Calculated properties

1. Ti$_{4}$PdPt$_{3}$Sn$_{4}$ (space group P$\bar{4}$3m): PET-MAD-S 1.6 (machine-learned potential) polycrystalline P-wave velocity 4.661 km/s, polycrystalline shear wave velocity 2.421 km/s, Debye temperature derived from elastic moduli 298.5 K
2. rock-salt SnSe (space group Fm-3m): DFT-r2SCAN polycrystalline P-wave velocity 3.996 km/s, polycrystalline shear wave velocity 2.303 km/s, Debye temperature derived from elastic moduli 253.1 K [measured: SnSe (Pnma): transverse speed of sound = 1.25 km/s (ultrasonic pulse echo); SnSe (orthorhombic distorted rock salt, Pnma): Debye temperature = 188 K (300 K); SnSe (α, Pnma): longitudinal speed of sound = 2717 m/s, or 2.717 km/s]
3. fluorite-type PtGa$_{2}$ (space group Fm$\bar{3}$m): PET-OMat-S (machine-learned potential) polycrystalline P-wave velocity 3.417 km/s, polycrystalline shear wave velocity 1.390 km/s, Debye temperature derived from elastic moduli 178.2 K
4. copper (space group Fm$\bar{3}$m): DFT-PBEsol (remark: doubtful) polycrystalline P-wave velocity 5.256 km/s, polycrystalline shear wave velocity 2.576 km/s, Debye temperature derived from elastic moduli 384.6 K [measured: longitudinal speed of sound = 4560 m/s, transverse speed of sound = 2325 m/s (298 K, annealed), Debye temperature = 343 K (compiled low-temperature limit)]
5. B1 lead telluride: MS2 polycrystalline P-wave velocity 3.102 km/s, polycrystalline shear wave velocity 1.815 km/s, Debye temperature derived from elastic moduli 186.2 K [measured: longitudinal speed of sound = 2910 m/s, or 2.91 km/s (300 K, ultrasonic pulse-echo), transverse speed of sound = 1559 m/s, Debye temperature = 127 K (NaCl type, 298 K, diffraction, X-ray Debye-Waller factors)]
6. TiMoCo4 (space group F-43m): SevenNet-l3i5 (machine-learned potential) polycrystalline P-wave velocity 6.588 km/s, polycrystalline shear wave velocity 3.282 km/s, Debye temperature derived from elastic moduli 475.8 K
7. fcc platinum: MACE-MPA-0 (machine-learned potential) polycrystalline P-wave velocity 3.913 km/s, polycrystalline shear wave velocity 1.544 km/s, Debye temperature derived from elastic moduli 207.9 K [measured: longitudinal speed of sound = 3.96 km/s (298 K), transverse speed of sound = 1730 m/s (293 K), Debye temperature = 240 K (calorimetric, low-temperature limit)]
8. antifluorite Mg2Sn (space group Fm-3m): DFT-PBEsol polycrystalline P-wave velocity 4.753 km/s, polycrystalline shear wave velocity 2.791 km/s, Debye temperature derived from elastic moduli 313.1 K [measured: Debye temperature = 340 K (from elastic constants, from measured elastic constants)]
9. SrSn3 (space group Pm-3m), on the lattice of SrPb3: MACE-MPA-0 (machine-learned potential) polycrystalline P-wave velocity 2.766 km/s, polycrystalline shear wave velocity 1.603 km/s, Debye temperature derived from elastic moduli 166.7 K
10. Hf$_{3}$AlC (space group Pm$\bar{3}$m): SevenNet-0 (machine-learned potential) polycrystalline P-wave velocity 4.247 km/s, polycrystalline shear wave velocity 2.070 km/s, Debye temperature derived from elastic moduli 263.8 K
11. KBiNb2O6 (space group Fm-3m): MACE-MPA-0 (machine-learned potential) polycrystalline P-wave velocity 6.107 km/s, polycrystalline shear wave velocity 3.136 km/s, Debye temperature derived from elastic moduli 438.2 K
12. PtZn$_{2}$ (space group Fm$\bar{3}$m): PET-MAD-S 1.6 (machine-learned potential) polycrystalline P-wave velocity 3.500 km/s, polycrystalline shear wave velocity 1.033 km/s, Debye temperature derived from elastic moduli 135.4 K
13. CaFeO2 (space group P4/mmm), on the lattice of CaCuO2: WC polycrystalline P-wave velocity 6.952 km/s, polycrystalline shear wave velocity 4.155 km/s, Debye temperature derived from elastic moduli 604.4 K
14. Ca3CSe (space group Pm-3m): PET-OMat-S (machine-learned potential) polycrystalline P-wave velocity 6.038 km/s, polycrystalline shear wave velocity 3.821 km/s, Debye temperature derived from elastic moduli 432.3 K
15. Mn$_{2}$RhCo (space group Fm$\bar{3}$m): SevenNet-0 (machine-learned potential) polycrystalline P-wave velocity 5.963 km/s, polycrystalline shear wave velocity 2.759 km/s, Debye temperature derived from elastic moduli 390.9 K
16. L12-ordered Fe$_{3}$Pt: SevenNet-0 (machine-learned potential) polycrystalline P-wave velocity 4.127 km/s, polycrystalline shear wave velocity 1.600 km/s, Debye temperature derived from elastic moduli 229.2 K
17. cubic CsGeBr3 (space group Pm-3m): CHGNet 0.3.0 (machine-learned potential) polycrystalline P-wave velocity 2.612 km/s, polycrystalline shear wave velocity 1.195 km/s, Debye temperature derived from elastic moduli 122.5 K
18. palladium ditelluride (space group Pa$\bar{3}$): SevenNet-0 (machine-learned potential) polycrystalline P-wave velocity 3.131 km/s, polycrystalline shear wave velocity 0.908 km/s, Debye temperature derived from elastic moduli 105.5 K [measured: PdTe2 (layered transition metal dichalcogenide, P-3m1): Debye temperature = 212 K (single crystal, calorimetric, relaxation calorimetry)]
19. rock-salt LaSe (space group Fm-3m): MACE-MPA-0 (machine-learned potential) polycrystalline P-wave velocity 4.164 km/s, polycrystalline shear wave velocity 2.257 km/s, Debye temperature derived from elastic moduli 245.9 K [measured: Debye temperature = 231 K (calorimetric, low-temperature specific heat)]
20. LuHg (space group Pm$\bar{3}$m), using the LuAu cell parameters: PET-MAD-S 1.6 (machine-learned potential) polycrystalline P-wave velocity 3.353 km/s, polycrystalline shear wave velocity 1.559 km/s, Debye temperature derived from elastic moduli 188.6 K
21. K$_{2}$TaNbO$_{6}$ (space group Fm$\bar{3}$m): PET-OMAD-S (machine-learned potential) polycrystalline P-wave velocity 7.602 km/s, polycrystalline shear wave velocity 4.434 km/s, Debye temperature derived from elastic moduli 628.0 K
22. gallium antimonide (space group F$\bar{4}$3m), using the InSb cell parameters: PET-OMat-S (machine-learned potential) polycrystalline P-wave velocity 3.162 km/s, polycrystalline shear wave velocity 2.183 km/s, Debye temperature derived from elastic moduli 213.2 K [measured: unstrained GaSb (sphalerite, F-43m): Debye temperature = 267 K (298 K)]
23. IrCo$_{2}$ (space group P$\bar{3}$m1): DFT-PBEsol (remark: not the ground state) polycrystalline P-wave velocity 5.662 km/s, polycrystalline shear wave velocity 3.182 km/s, Debye temperature derived from elastic moduli 461.2 K
24. Cu3Au-type Pt$_{3}$In: MACE-MPA-0 (machine-learned potential) polycrystalline P-wave velocity 3.921 km/s, polycrystalline shear wave velocity 1.844 km/s, Debye temperature derived from elastic moduli 241.9 K [measured: Debye temperature = 272 K (Cu3Au type, calorimetric, extrapolated to 0 K)]
25. B2 FeCo (space group Pm-3m): EAM (force field) polycrystalline P-wave velocity 5.772 km/s, polycrystalline shear wave velocity 2.857 km/s, Debye temperature derived from elastic moduli 424.5 K
26. MgCdIn$_{4}$S$_{8}$ (space group F$\bar{4}$3m): PET-OMAD-S (machine-learned potential) polycrystalline P-wave velocity 4.668 km/s, polycrystalline shear wave velocity 2.223 km/s, Debye temperature derived from elastic moduli 263.5 K
27. MgPt$_{2}$ (space group Fd$\bar{3}$m), using the NaPt$_{2}$ cell parameters: PET-OMAD-S (machine-learned potential) polycrystalline P-wave velocity 4.169 km/s, polycrystalline shear wave velocity 2.208 km/s, Debye temperature derived from elastic moduli 283.4 K
28. FeAu$_{3}$ (space group Pm$\bar{3}$m): PET-OMat-S (machine-learned potential) (remark: not the ground state) polycrystalline P-wave velocity 3.039 km/s, polycrystalline shear wave velocity 0.868 km/s, Debye temperature derived from elastic moduli 115.0 K
29. AuAgSc$_{2}$ (space group Fm$\bar{3}$m): MACE-MPA-0 (machine-learned potential) polycrystalline P-wave velocity 3.941 km/s, polycrystalline shear wave velocity 2.113 km/s, Debye temperature derived from elastic moduli 258.5 K
30. Ti3VC4 (space group Pm-3m): SevenNet-0 (machine-learned potential) polycrystalline P-wave velocity 10.06 km/s, polycrystalline shear wave velocity 5.430 km/s, Debye temperature derived from elastic moduli 840.7 K
31. rhodium (space group Fm$\bar{3}$m): GFN1-xTB (tight binding) polycrystalline P-wave velocity 5.089 km/s, polycrystalline shear wave velocity 2.702 km/s, Debye temperature derived from elastic moduli 371.1 K [measured: longitudinal speed of sound = 6.194 km/s (298 K), transverse speed of sound = 3470 m/s, or 3.47 km/s, Debye temperature = 478 K (calorimetric, low-temperature limit)]
32. CsLiTa$_{2}$O$_{6}$ (space group Fm$\bar{3}$m), pressurized to 2.5 GPa: PET-OMat-S (machine-learned potential) polycrystalline P-wave velocity 6.874 km/s, polycrystalline shear wave velocity 3.988 km/s, Debye temperature derived from elastic moduli 557.8 K